DFT results

compound; symmetry; case; functional; result; measured
GaAlPSb; P3m1, #156; -; GGA-PBE; "lattice constant a 4.124 Å; lattice constant c 6.815 Å"; -
iron carbide (Fe3C); Pnma, #62; -; GGA-PBEsol; "lattice constant a 4.934 Å; lattice constant b 6.681 Å; lattice constant c 4.369 Å"; a = 5.084, b = 6.738, c = 4.514 Å (60 K, diffraction, on the paper's own axes)
CdH2; Fm-3m, #225; -; r2SCAN meta-GGA; "lattice constant a 5.053 Å; density 5.892 g/cm³; mean distance to the nearest neighbour 2.188 Å; mean distance from H to its 4 nearest neighbours 2.188 Å"; -
LiFeP; P4/nmm, #129; -; GGA-PBEsol; "lattice constant a 3.647 Å; lattice constant c 5.827 Å"; a = 3.696 Å (single crystal)
ordered AlP0.5Sb0.5; Pmm2, #25; -; GGA-PBEsol; "lattice constant a 4.108 Å; lattice constant b 12.45 Å; lattice constant c 5.750 Å"; -
NbMoC2; P-3m1, #164; Ta_Nb center, 25% Ta-doped; r2SCAN meta-GGA; "lattice constant a 3.021 Å; lattice constant c 5.645 Å; mean distance from the doped site to its 6 nearest neighbours 2.264 Å; change in volume per atom -0.028 %"; -
φ-AgIn2; -; -; GGA-PBE; "lattice constant a 6.952 Å; lattice constant c 5.814 Å; density 7.979 g/cm³; mean distance to the nearest neighbour 2.971 Å; shortest distance between two atoms 2.907 Å"; a = 6.87, c = 5.6 Å (γ, CuAl2 type (C16))
KAgTe; P4/nmm, #129; -; GGA-PBEsol; "lattice constant a 4.720 Å; lattice constant c 7.880 Å"; -
ordered Ta0.75Nb0.25C; P-6m2, #187; O_C center (next to 5 Ta), substituted fraction x = 1/16; r2SCAN meta-GGA; "lattice constant a 3.700 Å; lattice constant c 8.842 Å; mean distance from the doped site to its 5 nearest neighbours 2.228 Å; change in volume per atom -0.051 %"; -
MgCu2SnSe4; C2/m; -; GGA-PBE; "lattice constant a 12.69 Å; lattice constant b 3.767 Å; lattice constant c 7.071 Å; density 5.776 g/cm³; mean distance to the nearest neighbour 2.596 Å; β of the conventional cell 94.73 °"; MgCu2SnSe4 (tetragonal, I-42m): density = 5.188 g/cm³ (polycrystal, directly measured)
TaIrCo2; P4/mmm, #123; Ag_Ir center, substituted fraction x = 1/8; GGA-PBE; "lattice constant a 3.783 Å; lattice constant c 3.692 Å; mean distance from the doped site to its 12 nearest neighbours 2.685 Å; change in volume per atom 0.484 %"; -
chalcopyrite CuInSe2; I-42d; Al substituting for In, 1 in 8; GGA-PBEsol; "lattice constant a 5.746 Å; lattice constant c 11.52 Å; mean distance from the doped site to its 4 nearest neighbours 2.438 Å; change in volume per atom -1.437 %"; -